Computed values

DFT-PBEsol gives InGaPSb (R3m) a mean atomic volume of 26.9 Å³ per atom.

PBE+U predicts that AgCoVF6 (Cmm2, No. 35) has a mean atomic volume of 13.8 Å³ per atom.

PET-OMAD-S (machine-learned potential) gives Cd2YCP (P4mm, No. 99) a mean atomic volume of 19.1 Å³ per atom.

DFT-PBE predicts that Co2Pd11Al5 (C2/m, No. 12) has a mean atomic volume of 14.4 Å³ per atom.

DFT-PBEsol gives tungsten phosphide (P6_3/mmc, No. 194) a mean atomic volume of 17.5 Å³ per atom. In the lab, WP (Pnma) shows a volume of 14.39 Å³/atom (diffraction).

DFT-PBEsol gives PtNiSi2 (Pmn21) (-3% uniaxial strain along [010]) a mean atomic volume of 13.3 Å³ per atom.

DFT-PBEsol gives KNaFeF4 (I4mm, No. 107) (uniaxial strain ∥ [001]: +2%) a mean atomic volume of 14.9 Å³ per atom.

DFT-r2SCAN gives Ta8CN7 (Pm, No. 6) (uniaxial strain ∥ [100]: -3%) a mean atomic volume of 12.9 Å³ per atom.

DFT-PBEsol predicts that BaVSe3 (P6_3/mmc, No. 194) (spin-unpolarized) has a mean atomic volume of 23.5 Å³ per atom. Measurements on BaVSe3 (P63/mmc) find a volume of 24.87 Å³/atom (diffraction).

DFT-PBE gives juangodoyite (Na2CuC2O6) (P2_1/c, No. 14) a mean atomic volume of 12.2 Å³ per atom. When it is measured, the volume is 11.52 Å³/atom (120 K, diffraction).

WC gives Sb4P3I3 (Pm) a mean atomic volume of 29.3 Å³ per atom.

DFT-PBEsol predicts that SnSi2 (P3m1, No. 156) has a mean atomic volume of 24.3 Å³ per atom.